Calculated properties

WSSe (R3m, #160), 2D form, 3 monolayers / HSE06@PBE (remark: doubtful) / electron affinity 2.97 eV
CsCl, film, in (110) orientation,, approximately 8 Å thick / PBE0@PBE / electron affinity 0.49 eV
Al3P2As (Imm2), (010) surface, 17.6 Å film / TPSS / electron affinity 4.53 eV
1T-HfSe$_2$ (P$\bar{3}$m1, #164), 2D form, 1L / r²SCAN+rVV10 / electron affinity 4.94 eV
Sc5AlN6 (C2/m), (100) surface, 6.6 Å film / DFT (PBE) / electron affinity 2.84 eV
(0 1 0) Y$_2$InSc$_2$N$_5$ surface (Immm, #71), film thickness 7.0 Å / revTPSS / electron affinity 2.87 eV
Ge$_5$SiAsP$_5$, 2D form / PBE+D3(BJ) (remark: doubtful) / electron affinity 4.25 eV
(11$\bar{2}$0) AlGaInAs$_3$ surface (P3m1, #156), film thickness 6.2 Å / PBEsol+D3 / electron affinity 4.85 eV
zinc-blende GaP (F-43m), (110) surface, 3.8 Å film / HSE06@PBE / electron affinity 3.47 eV; vs observed: electron affinity = 3.74 eV ((110) face, photoemission ionisation energy less the band gap)
(1 0 0) PbSnSeTe surface (P4/nmm, #129), film thickness 4.4 Å / DFT (PBEsol) / electron affinity 3.59 eV
(11$\bar{2}$0) InAlYN$_3$ surface (P3m1, #156), film thickness 6.5 Å / DFT (PBE) / electron affinity 3.57 eV
matlockite-type SrFI, 2D form, 1L / r²SCAN+D4+SOC / electron affinity 1.88 eV